Simulation summary

Formula  Space group  System  observed  Functional  Remark  Theoretical electronic band gap [eV]
SnSiO4  Cmmm  (010) surface, 12.7 Å film  -  LDA  -  1.69
ordered Cd0.5Zn0.5Se(11-20) slab  P3m1  4.1 Å thick  bulk Cd0.5Zn0.5Se (alloy, F-43m): band gap = 2.1 eV (experimental value quoted from Adachi's 2009 compilation)  HSE06@PBE  -  3.30
Zr3TeS2  R32  -  -  GGA-PBE  -  0.00
rutile hafnia(001) slab  P4_2/mnm  6.4 Å thick  bulk HfO2 (phase not stated): band gap = 5.5 eV (approximate)  revPBE  -  4.30
hexagonal delafossite ScCuO2  -  -  ScCuO2 (3-layer polytype, R-3m): optical gap = 3.88 eV (powder, UV-vis absorption spectra)  optB86b-vdW  -  2.41
Mg2CdZnO4  P3m1  -  -  HSE06  -  2.37
3C-SiC  F-43m  -  band gap = 2.4 eV (cubic 3C zincblende)  HSE03  -  2.04
CaFeCoP2(100) slab  I-4m2  7.6 Å thick  -  GGA-PBE  doubtful  0.00
ordered GaSe0.875S0.125  Cm  -  -  HSE06@PBE  -  1.57
Zn3SeTe2  P3m1  -  -  HSE06@PBE  -  1.47
2H-molybdenum ditelluride  -  2D form, 3-layer stack  MoTe2 (2H, P63/mmc): optical gap = 0.96 eV (few layers, film, 3 layers, 8 K, FTIR transmittance)  GGA-PBEsol  -  0.83
ordered FeS0.5Se0.5  P4mm  -  -  rSCAN  -  0.00
ZrGeO4 (zirconium germanate)  Cmmm  (010) slab, 16.7 Å thick  -  HSE06@PBE  -  2.89
rocksalt tin monoselenide  -  -  SnSe (orthorhombic layered (GeS type), Pnma): band gap = 0.8 eV (single crystal, 300 K, optical reflectance)  HSE06  doubtful: the k-points may have missed a band edge, or a crossing of bands  0.23
ScInO3(0001) slab  R-3  9.5 Å thick  -  LDA  -  3.02
Sn3ZnO4  Pmm2  2D form, 2-layer stack  -  HSE06@PBE  -  1.78
KIn3  Fm-3m  -  -  GGA-PBE  -  0.00
GaVS4  Cmcm  -  -  HSE06  -  1.24
NaCuCl2  P3m1  -  -  GGA-PBEsol  -  0.97
InGaAlSb3  Pm  -  -  GGA-PBE  -  0.18
4H-CdI2  P63mc  -  band gap = 3.47 eV (an indirect gap, at an unstated temperature, from the absorption edge)  HSE06@PBE  -  3.00
2H-tungsten ditelluride  -  2D form, 1L  WTe2 (6-layer polytype, Pmn21): band gap = 0.03 eV (film, doped, 2 layers, 10 K, ARPES)  LDA  -  1.07
Cs2HF(11-20) slab  R-3m  4.4 Å thick  -  HSE06@PBE  -  3.19
ordered Sc0.6In0.4N  -  (100)-cut slab, thickness ≈ 9 Å, indexed as {211} in the underlying cubic cell, Ga substituted for the outermost Sc  -  GGA-PBE  doubtful: the gap is so narrow that the bands may be crossed or inverted  0.08